{"compound": "CuPt2ScO6", "space_group": "Cm", "method": "DFT-r2SCAN", "volume [Å³ per atom]": 11.2}
{"compound": "NiCoSnS4", "space_group": "P4122", "system": "NM calculation", "method": "r2SCAN+rVV10", "volume [Å³ per atom]": 17.0}
{"compound": "HfRu5Cu2", "space_group": "I4/mmm", "method": "DFT-r2SCAN", "net moment [μB per atom]": 0.55}
{"compound": "Sc2GeSe5", "space_group": "P-1", "method": "DFT-r2SCAN", "volume [Å³ per atom]": 26.1}
{"compound": "ScWP2", "space_group": "P3", "method": "r2SCAN+rVV10", "energy of formation [eV per atom]": -0.98}
{"compound": "TlNi2Te3", "space_group": "P-3m1", "method": "r2SCAN+rVV10", "energy of formation [eV per atom]": -0.26}
{"compound": "FeSc3O6", "space_group": "Ia-3", "method": "DFT-HSE06", "net moment [μB per atom]": 0.00}
{"compound": "BiVO4", "space_group": "Cc", "method": "DFT-r2SCAN", "volume [Å³ per atom]": 12.9, "observed": "BiVO4 (Pbcn): volume 13.44 Å³/atom (diffraction)"}
{"compound": "Hf3O5", "space_group": "P21/m", "method": "DFT-r2SCAN", "volume [Å³ per atom]": 12.3}
{"compound": "WNi3P4", "space_group": "C2/m", "method": "r2SCAN+rVV10", "energy of formation [eV per atom]": -0.39}
{"compound": "BeCN2", "space_group": "Pbcm", "method": "DFT-r2SCAN", "density [g/cm³]": 2.19, "energy above competing phases [meV/atom]": 5, "cohesive energy [eV/atom]": 5.84}
{"compound": "CaMgCu2As2", "space_group": "P21/m", "method": "HSE06, on r2SCAN's cells", "HSE06 gap's slope with pressure [meV per GPa]": -18.3, "HSE06 gap's slope with the logarithm of the volume [eV]": 1.36}
{"compound": "YFeC", "space_group": "Pnma", "method": "DFT-r2SCAN", "bulk modulus [GPa]": 122}
{"compound": "PdGeS3", "space_group": "Pmma", "method": "DFT-HSE06", "theoretical least direct gap [eV]": 2.12}
{"compound": "LiBH4", "space_group": "Pnma", "method": "DFT-r2SCAN", "energy of formation [eV per atom]": -0.37, "observed": "formation enthalpy -190.8 kJ/mol, or -0.3296 eV/atom (298 K)"}
{"compound": "Mo3GaC2", "space_group": "P-6m2", "system": "NM calculation", "method": "DFT-r2SCAN", "density [g/cm³]": 8.73, "cohesive energy [eV/atom]": 5.92, "states at Fermi level [per eV per atom]": 0.398}
{"compound": "Ag2TiWO6", "space_group": "C2/c", "system": "NM calculation", "method": "DFT-r2SCAN", "energy of formation [eV per atom]": -1.98}
{"compound": "Sr2RuO5", "space_group": "Pnma", "method": "DFT-r2SCAN", "largest atomic moment [μB]": 0.93, "magnetisation [T]": 0.00, "lead of parallel spins over the best other order [meV per magnetic atom]": -21}
{"compound": "CsMg(BF4)3", "space_group": "R-3", "method": "G0W0 with the Bethe-Salpeter equation (from r2SCAN)", "theoretical optical gap by G0W0 and the Bethe-Salpeter equation [eV]": 11.18, "energy of the lowest direct exciton by G0W0 and the Bethe-Salpeter equation [eV]": 11.18, "theoretical binding energy of the exciton that the optical gap counts [eV]": 1.99}
{"compound": "RuTcO4", "space_group": "P-421m", "method": "SCAN", "energy of formation [eV per atom]": -1.48}
{"compound": "CaSiF6", "space_group": "R-3", "method": "DFT-r2SCAN", "energy of formation [eV per atom]": -3.77, "observed": "CaSiF6 (tetragonal): formation enthalpy -2824 kJ/mol (298.15 K)"}
{"compound": "SrMo6Se6", "space_group": "P-6", "method": "r2SCAN+rVV10", "theoretical band gap [eV]": 0.16}
{"compound": "Ga4O3", "space_group": "Pbca", "method": "DFT-r2SCAN", "net moment [μB per atom]": 0.00}
{"compound": "(001)-oriented Fe32AsSe8S23 surface", "space_group": "Cm", "method": "DFT-r2SCAN", "surface energy [J/m²]": 0.05}